Computed values

[r²SCAN] cubic Laves phase CaPd2, at 4.5 GPa: calculated band gap = 0.00 eV
[GGA-PBEsol] ordered BaHg0.5Zn0.5O2 (P4/mmm): lattice constant a = 3.988 Å, lattice constant c = 9.226 Å, density = 6.844 g/cm³, mean distance to the nearest neighbour = 2.171 Å
[mBJ] stannite Cu2ZnGeSe4 (I-42m), at 6 GPa: calculated smallest direct gap = 0.528 eV; vs measured: Cu2ZnGeSe4 (I-4) at ambient pressure: band gap = 1.38 eV (powder, diffuse reflectance)
[AM05] intermetallic CdAgCu (Imma), +2% biaxial strain parallel to (010): calculated band gap = 0.00 eV
[Tersoff (force field)] ordered Ge0.25Si0.75 (P3m1), -2.4% biaxial strain parallel to (0001): energy relative to the unstrained cell = 15.90 meV/atom, mean in-plane stress, positive in tension = -5.272 GPa
[GGA-PBE] CdZn3Se4 (Pmm2), +3.6% biaxial strain in the (100) plane: mean electron effective mass = 0.07 m_e
[GGA-PBE] ordered Ca0.5Ba0.5ZrO3 (P4/mmm): formation energy = -3.22 eV/atom
[GGA-PBE] LaAu2Si2 (I4/mmm): density of states within about 0.2 eV of the Fermi level = 0.279 states/eV per atom, Drude plasma energy (mean over directions) = 4.778 eV, Drude plasma energy (in the basal plane) = 4.724 eV, Drude plasma energy (along c) = 4.883 eV, resistivity times mean free path, ρλ (mean over directions) = 17.22 10⁻¹⁶ Ω m², resistivity times mean free path, ρλ (in the basal plane) = 18.29 10⁻¹⁶ Ω m²